Calculated properties

Sc5P3 (P63/mcm, no. 193) was studied in r2SCAN (remark: the magnetic order is undecided), where its maximum magnetic moment on an individual atom equals 0.22 Bohr magnetons, its magnetization equals 0.00 T, its abs(P(EF)) equals 0.00 % and its lowest energy among non-FM spin configurations, referenced to FM equals -3 meV per magnetic atom.
Within r2SCAN+U, kagome-staircase Ni3V2O8 (remark: the magnetic order is undecided) is found to have a maximum magnetic moment on an individual atom of 1.68 Bohr magnetons, a magnetization of 0.17 T and a lowest energy among non-FM spin configurations, referenced to FM of 0.0 meV per magnetic atom. As measured, it has an ordered moment of 2.28 μB (single crystal, for Ni, 0.1 K, single-crystal neutron diffraction).
La6OsO12 (R-3, no. 148) was studied in r2SCAN (remark: the magnetic order is undecided), where its maximum magnetic moment on an individual atom equals 0.90 Bohr magnetons, its magnetization equals 0.08 T and its lowest energy among non-FM spin configurations, referenced to FM equals 0.0 meV per magnetic atom.
Ce2CO (I41/amd, no. 141) was studied in r2SCAN, where its maximum magnetic moment on an individual atom equals 0.59 Bohr magnetons, its magnetization equals 0.24 T, its abs(P(EF)) equals 63 % and its lowest energy among non-FM spin configurations, referenced to FM equals 14 meV per magnetic atom.
Within r2SCAN, YbAgS2 (I41/amd) (remark: the magnetic order is undecided) is found to have a maximum magnetic moment on an individual atom of 0.60 Bohr magnetons, a magnetization of 0.09 T, an abs(P(EF)) of 84 % and a lowest energy among non-FM spin configurations, referenced to FM of 2 meV per magnetic atom.
Within r2SCAN+U, CoP2O6 (C2/c, no. 15) (remark: the magnetic order is undecided) is found to have a maximum magnetic moment on an individual atom of 2.64 Bohr magnetons, a magnetization of 0.16 T and a lowest energy among non-FM spin configurations, referenced to FM of -1 meV per magnetic atom.
TbNi6Ge4 (R-3m, no. 166) was studied in r2SCAN (remark: 4f moments left out; the magnetic order is undecided), where its maximum magnetic moment on an individual atom equals 0.17 Bohr magnetons, its magnetization equals 0.09 T, its abs(P(EF)) equals 7 % and its lowest energy among non-FM spin configurations, referenced to FM equals 2 meV per magnetic atom.
Ni6GeO8 (Fm-3m, no. 225) was studied in r2SCAN+U, where its maximum magnetic moment on an individual atom equals 1.67 Bohr magnetons, its magnetization equals 0.00 T and its lowest energy among non-FM spin configurations, referenced to FM equals -99 meV per magnetic atom.